{"formula": "monoclinic BiSI", "sg": "No. 11", "xc": "r2SCAN+rVV10", "average volume per atom [A^3/atom]": 34.8, "experiment": "BiSI (Pnma): volume 29.62 Å³/atom (diffraction)"}
{"formula": "monoclinic rubidium magnesium bromide (Rb2MgBr4)", "sg": "No. 11", "xc": "r2SCAN+rVV10", "average volume per atom [A^3/atom]": 35.5}
{"formula": "monoclinic strontium palladium tin oxide (Sr2PdSnO6)", "sg": "No. 14", "xc": "r2SCAN meta-GGA", "average volume per atom [A^3/atom]": 12.8}
{"formula": "hexagonal tantalum manganese germanide (Ta2Mn3Ge)", "sg": "No. 194", "xc": "r2SCAN meta-GGA", "average volume per atom [A^3/atom]": 13.9}
{"formula": "antiperovskite Ni3CdN", "xc": "r2SCAN meta-GGA", "average volume per atom [A^3/atom]": 11.1, "experiment": "volume 11.40 Å³/atom (diffraction)"}
{"formula": "MnFe3P2", "sg": "Pm", "xc": "r2SCAN meta-GGA", "average volume per atom [A^3/atom]": 11.3}
{"formula": "tetragonal yttrium titanium niobium germanide (Y2TiNbGe2)", "sg": "No. 115", "xc": "r2SCAN meta-GGA", "average volume per atom [A^3/atom]": 21.1}
{"formula": "ZrPd2Al5", "sg": "I4/mmm", "xc": "r2SCAN meta-GGA", "average volume per atom [A^3/atom]": 15.8}